DFT results

| Compound | Space group | Method | E_f [eV/atom] | lab value |
|---|---|---|---|---|
| CsH2PO4 | P21/m | PBE0 | -1.91 | formation enthalpy = -374 kcal/mol (298 K) |
| InSb2S4Cl | C2/m, no. 12 | revPBE+D3 | -0.57 | - |
| Na3MoO4Cl | P4/nmm, no. 129 | PBE0 | -2.06 | - |
| rutile ZnF2 | P42/mnm, no. 136 | HSE06+D3 | -2.47 | formation enthalpy = -764.4 kJ/mol (298 K, fluorine bomb calorimetry) |
| A15 V3Ge | - | vdW-DF-cx | -0.38 | formation enthalpy = -141.2 kJ/mol (cubic, 298 K) |
| orthoferrite SmFeO3 | - | RPBE | -2.23 | formation enthalpy = -1355 kJ/mol (298.15 K, solid-state electrochemical cells and DSC) |
| A15 Mo3Ga | Pm-3n | PET-OMat (a learned potential that was trained on PBE), at its own relaxed structure and not DFT's | -0.14 | formation enthalpy = -66.4 kJ/mol (powder, high-temperature direct synthesis calorimetry) |
| LiYbW2O8 | P2/c, no. 13 | revPBE+D3 | -2.33 | - |